CdC6O4Cl2·3H2O (C2/c): calculated and measured properties

Volume
- expt.: 11.47 Å³/atom (293 K, diffraction)
- calculated, r²SCAN+rVV10: 10.89 Å³/atom